Computed values

SrTi2As2O (space group P4/mmm); r²SCAN; atomic volume 19 Å³/atom
Gd3InO6 (space group Ia-3); r2SCAN+rVV10; atomic volume 15 Å³/atom
Ir3Ge7-type Mo3Sb7; r²SCAN; atomic volume 22 Å³/atom
defect chalcopyrite ZnGa2Te4 (space group I-4); r²SCAN; atomic volume 31 Å³/atom
N2S3O (space group Cc); optB86b-vdW; atomic volume 18 Å³/atom
Sc3Zr2N4 (space group C2/m); r²SCAN; atomic volume 13 Å³/atom
Sc3HfO (space group Pm-3m); GGA-PBEsol; atomic volume 18 Å³/atom
Nd2Cu2Hg (space group P4/mbm); r²SCAN; atomic volume 22 Å³/atom
Fe5B6 (space group Cmmm); r²SCAN; atomic volume 8 Å³/atom
Nd5Mg (space group R32); r2SCAN+rVV10; atomic volume 32 Å³/atom
AgMg2GaSe4 (space group I-42m); r²SCAN; atomic volume 26 Å³/atom
HfSb (space group P63/mmc); r²SCAN; atomic volume 24 Å³/atom
SmThN2 (space group R-3m); GGA-PBEsol; atomic volume 16 Å³/atom
BeGeN2 (space group Pna21); r2SCAN+U; atomic volume 9 Å³/atom
Ga4Bi3As (space group I-42m); r2SCAN+rVV10; atomic volume 29 Å³/atom
SrAs2O6 (space group P-31m); r²SCAN; atomic volume 12 Å³/atom
La3InS6 (space group R-3); r2SCAN+rVV10; atomic volume 28 Å³/atom; vs observed: La3InS6 (P21212): volume 24.05 Å³/atom (diffraction)
LaCu2Sb2 (space group P4/nmm); r2SCAN+rVV10; atomic volume 22 Å³/atom
HoPt4 (space group Cmmm); r²SCAN; atomic volume 17 Å³/atom
beta-Cd(OH)2; r2SCAN+D4; atomic volume 10 Å³/atom; vs observed: Cd(OH)2 (Cm): volume 9.85 Å³/atom (diffraction)
TbAuSb2 (space group P4/nmm); r²SCAN; atomic volume 24 Å³/atom
TaW (space group Pm-3m); r²SCAN; atomic volume 17 Å³/atom
Ba2La3NdCu2O10 (space group Amm2); r2SCAN+rVV10; atomic volume 15 Å³/atom
LuAlO3 (space group Pnma); HSE06; atomic volume 10 Å³/atom